Simulation summary

1. tetragonal BaCoCO2 (P4/mmm, no. 123): CHGNet 0.3.0 (machine-learned potential) modulus of rigidity (Hill average) 56.76 GPa, Hill-averaged Young's modulus 147.7 GPa, elastic stiffness constant C11 193.7 GPa, elastic stiffness constant C12 104.8 GPa, elastic stiffness constant C13 64.86 GPa, elastic stiffness constant C33 259.9 GPa
2. Hf5P5O2 (C2/m): GGA-PBEsol ΔEf -1.61 eV/atom
3. Ga3Al3As3Bi2Sb (Cm): MACE-MPA-0 (machine-learned potential) V/N 27.3 Å^3/atom
4. tetragonal Sr2TiNbO6 (I4/m, no. 87): r²SCAN V/N 12.6 Å^3/atom
5. Ca3Mn2O8 (R-3m): HSE06 calculated electronic band gap 3.08 eV
6. tetragonal Pb3ZrTi2O9 (P4mm, no. 99): LAK ΔEf -2.73 eV/atom
7. rutile titanium dioxide, uniaxially strained by +1.5% along [110]: Buckingham (force field) energy relative to the unstrained structure 3.088 meV/atom, uniaxial tensile stress (negative in compression) 6.415 GPa
8. rhombohedral ScIn2GaO6 (R3, no. 146), uniaxially strained by -2% along [1-100]: LDA (remark: doubtful) harmonic average of the effective mass of holes over crystal directions 1.786 m_0
9. trigonal Si6GeC5 (P31m, no. 157), uniaxially strained by -1.5% along [11-20]: PBE0@PBE calculated smallest valence-to-conduction band gap at the same k-point 2.759 eV
10. Ga3Al2N2As3 (R3m): PBE+D3(BJ) electronic density of states near the Fermi level (within about 0.2 eV) 0.087 states/eV per atom
11. wurtzite CdTe (P63mc): PBEsol0 calculated smallest valence-to-conduction band gap at the same k-point 2.255 eV; vs measured: CdTe (wurtzite, P63mc): band gap = 1.53 eV (nanostructure, micro-photoluminescence)
12. orthorhombic ZrNiSi2 (Pmn21, no. 31), under biaxial strain of +0.75% in the (100) plane: GGA-PBEsol a-axis length 3.825 Å, unit-cell parameter b 5.687 Å, unit-cell parameter c 5.216 Å, ρ 6.033 g/cm^3, average nearest-neighbour interatomic distance 2.444 Å, minimum distance from Zr to its nearest neighbors 2.709 Å
13. tetragonal PbGeO2 (P4/nmm, no. 129): MACE-MPA-0 (machine-learned potential) (remark: doubtful: it includes the strain energy of another functional's geometry) ΔEf -1.14 eV/atom
14. rhombohedral LaY (R-3m, no. 166), pressure: 4 GPa: RPBE electronic density of states near the Fermi level (within about 0.2 eV) 1.023 states/eV per atom
15. SiC (P3m1), -3% biaxial strain in the (10-10) plane: PET-OMAD-S (machine-learned potential) energy relative to the unstrained structure 32.38 meV/atom, mean biaxial stress (tension positive) -17.34 GPa
16. rhombohedral NaLiBi2O6 (R3, no. 146): GGA-PBE me* 0.56 m_0
17. monoclinic NbO2 (niobium dioxide) (C2/m, no. 12), under biaxial strain of +1.2% in the (100) plane: r2SCAN+rVV10 electronic density of states near the Fermi level (within about 0.4 eV) 0.265 states/eV per atom
18. Bi3SbSe6, atomically thin sheet: HSE06 (remark: doubtful) E_vac − E_CBM 4.81 eV
19. LiAgSn2 (P-3m1): GGA-PBE V/N 23.4 Å^3/atom
20. rhombohedral VPO3 (R3m, no. 160): AM05 (remark: not the ground state) V/N 12.4 Å^3/atom
21. rhombohedral Y2InGaO6 (R3, no. 146), pressure: 8 GPa: PET-OMAD-S (machine-learned potential) V/N 12.1 Å^3/atom
22. PtPdNi2Si4 (Pm), -3.6% biaxial strain in the (010) plane, other dimensions held: RPBE electronic density of states near the Fermi level (within about 0.2 eV) 0.308 states/eV per atom, energy relative to the unstrained structure 41.16 meV/atom, mean biaxial stress (tension positive) -14.11 GPa
23. trigonal ordered Mg0.75Zn0.25Se (P3m1, no. 156): HSE06 calculated smallest valence-to-conduction band gap at the same k-point 3.061 eV
24. monoclinic Ta2MoC3 (C2/m, no. 12): r²SCAN electronic density of states near the Fermi level (within about 0.4 eV) 0.385 states/eV per atom
25. dhcp aluminum (P63/mmc, no. 194): GGA-PBE (remark: without LO-TO splitting) highest optical phonon frequency at Γ 314 cm⁻¹
26. tetragonal La2CrO4 (I4/mmm, no. 139): AM05 (remark: doubtful: it includes the strain energy of another functional's geometry) ΔEf -2.81 eV/atom
27. trigonal ordered TiS0.5Se1.5 (P3m1, no. 156): PBE+D3(BJ) lowest zone-center optical phonon frequency (negative if imaginary) 38.03 cm⁻¹
28. trigonal HfZrS2Se2 (P-3m1, no. 164), uniaxially strained by +1% along [1-100]: PBE+D3(BJ) a-axis length 3.701 Å, unit-cell parameter c 11.77 Å, ρ 5.886 g/cm^3, average nearest-neighbour interatomic distance 2.612 Å, minimum distance from Se to its nearest neighbors 2.658 Å, distance from selenium to the furthest atom in its first coordination sphere 2.666 Å
29. rhombohedral KLuS2 (potassium lutetium sulfide) (R-3m, no. 166), pressure: 0.5 GPa: GGA-PBE lowest zone-center optical phonon frequency (negative if imaginary) 96.40 cm⁻¹
30. Ga6SbAs5 (P3m1), +4.5% biaxial strain in the (11-20) plane, other dimensions held: GGA-PBEsol average nearest-neighbour interatomic distance 2.545 Å, minimum distance from Sb to its nearest neighbors 2.628 Å, distance from antimony to the furthest atom in its first coordination sphere 2.773 Å
31. trigonal LaTiO3 (lanthanum titanium trioxide) (P3m1, no. 156): GGA-PBEsol total density of states (TDOS) at EF 0.512 states/eV per atom, spin polarisation of the electronic states near the Fermi level 97.31 %
32. tetragonal Ca2Co2SiO7 (P-421m, no. 113): r²SCAN maximum local spin moment 2.890 μ_B